First-principles data

Compound & Symmetry & Case & Method & Remark & Result & experiment \\
\hline
HgZn4Se4Te & Imm2 & - & DFT-PBEsol & - & enthalpy of formation -0.50 eV per atom & - \\
Ga5P2As3 & I-4m2 & - & PBE0 & - & calculated band gap E$_g$ 2.44 eV & GaAs0.6P0.4 (alloy, F-43m): band gap = 1.91 eV (300 K) \\
TiHfN2 & R-3m & - & DFT (LDA) & - & V/N 10.2 Å³/atom & - \\
CsRbAu2Te2Se4 & C2 & -0.5% uniaxial strain along [100] & DFT-PBEsol & - & V/N 31.0 Å³/atom & - \\
ordered Sc$_{0.5}$In$_{0.5}$N & P3m1, #156 & pressurized to 12 GPa & LAK & - & V/N 13.6 Å³/atom & - \\
CrMo2Si & Ama2 & - & hybrid DFT (HSE06) & - & calculated band gap E$_g$ 0.00 eV & - \\
3C-germanium carbide & - & - & PET-OMAD-S+D3(BJ) (machine-learned potential) & - & V/N 11.7 Å³/atom & - \\
HgInSbSe & R3m, #160 & - & PET-OMAD-S (machine-learned potential) & - & V/N 31.9 Å³/atom & - \\
Sr2NbO4 & I4/mmm & - & DFT (r2SCAN) & - & lowest optical-branch frequency at the BZ center (negative for an imaginary mode) 93.68 cm⁻¹ & - \\
Li2GeO3 & P212121 & - & r2SCAN+D3(BJ) & - & enthalpy of formation -2.06 eV per atom & - \\
Ca4SbTe2Cl & I4/mmm & - & PET-OMAD-S (machine-learned potential) & - & enthalpy of formation -1.59 eV per atom & - \\
BeHgS$_2$ & R3m, #160 & - & DFT-PBEsol & doubtful & ε(0) 14.2 & - \\
Hf$_2$InB$_2$ & Cmmm, #65 & - & hybrid DFT (HSE06) & - & enthalpy of formation -0.67 eV per atom & - \\
Ti3SnH & Pm-3m & - & PBEsol+SOC & - & calculated band gap E$_g$ 0.00 eV & - \\
AgSbSn$_2$ & P4/mmm, #123 & - & DFT (LDA) & - & calculated band gap E$_g$ 0.00 eV & - \\
WPd4 & R-3m & - & DFT (r2SCAN) & - & density of states N(E) averaged over approximately E$_F$ ± 0.2 eV 1.154 states/eV per atom & - \\
Mg$_2$CdHgTe$_4$ & P3m1, #156 & - & WC & - & calculated band gap E$_g$ 0.75 eV & - \\
KRbAl$_2$O$_4$ & I-4, #82 & - & MS1 & - & harmonic mean of the directional hole effective masses 2.010 mₑ; enthalpy of mixing ΔH$_{mix}$ from the I-42d end members RbAlO$_2$ and KAlO$_2$ 4.885 meV atom⁻¹ & - \\
Au$_2$Al$_2$S$_3$Se & C2, #5 & - & DFT (r2SCAN) & without LO-TO splitting & maximum zone-center phonon frequency (no LO-TO splitting) 418 cm⁻¹ & - \\
InGa$_3$As$_2$Bi$_2$ & Amm2, #38 & - & hybrid DFT (HSE06) & - & density of states N(E) averaged over approximately E$_F$ ± 0.2 eV 0.015 states/eV per atom & - \\
MgCdZn$_5$Se$_7$ & R3m, #160 & - & MACE-MPA-0 (machine-learned potential) & - & compression modulus 52 GPa & - \\
Mg$_2$CdZn$_2$S$_5$ & R3m, #160 & - & PET-OMat-S (machine-learned potential) & - & C$_{44}$ 18.22 GPa; Poisson's ratio (Hill) 0.333; polycrystalline longitudinal sound velocity 5.134 km s⁻¹; transverse sound velocity v$_t$ of the polycrystalline aggregate 2.571 km s⁻¹; elastic-constant Debye temperature T$_D$ 304.1 K & - \\
Hg$_3$ZnSTe$_3$ & Amm2, #38 & - & DFT (r2SCAN) & - & enthalpy of formation -0.26 eV per atom & - \\
copper aluminum disulfide & R-3m, #166 & - & DFT-PBEsol & - & V/N 18.2 Å³/atom & CuAlS2 (I-42d): volume = 18.38 Å³/atom (diffraction) \\
HgBe3S3Se & R3m & +2% uniaxial strain along [11-20] & DFT-PBEsol & - & V/N 17.4 Å³/atom & - \\
RuGa2 & P4/mmm & - & hybrid DFT (HSE06) & - & compression modulus 148 GPa & - \\
SrBi$_2$TiO$_6$ & R3, #146 & pressurized to 4 GPa & r2SCAN+D3(BJ) & - & lowest optical-branch frequency at the BZ center (negative for an imaginary mode) 96.17 cm⁻¹; one-third of the trace of the high-frequency dielectric tensor 5.845; long-wavelength refractive index n$_∞$ averaged over polarisation directions 2.418; n$_e$ − n$_o$ -0.165 & - \\
BrCa2IO & C2/m & - & r2SCAN+D4 & without LO-TO splitting & maximum zone-center phonon frequency (no LO-TO splitting) 516 cm⁻¹ & - \\
Ba$_2$PdO$_4$ & Cmmm, #65 & - & DFT (r2SCAN) & - & V/N 19.4 Å³/atom & - \\
ScHfZr$_3$ & Cm, #8 & biaxially strained by +0.8% in the (001) plane & r2SCAN+rVV10+SOC & - & density of states N(E) averaged over approximately E$_F$ ± 0.2 eV 1.418 states/eV per atom & - \\
Ti$_2$ZnGa & I4/mmm, #139 & lattice parameters set to Ti$_2$ZnSn values & mBEEF & - & density of states N(E) averaged over approximately E$_F$ ± 0.2 eV 0.927 states/eV per atom; mean Fermi velocity ⟨v$_F$⟩ 3.461 10⁵ m/s & - \\
Zr2TaN3 & Immm & - & r2SCAN+D3(BJ) & - & enthalpy of formation -1.70 eV per atom & - \\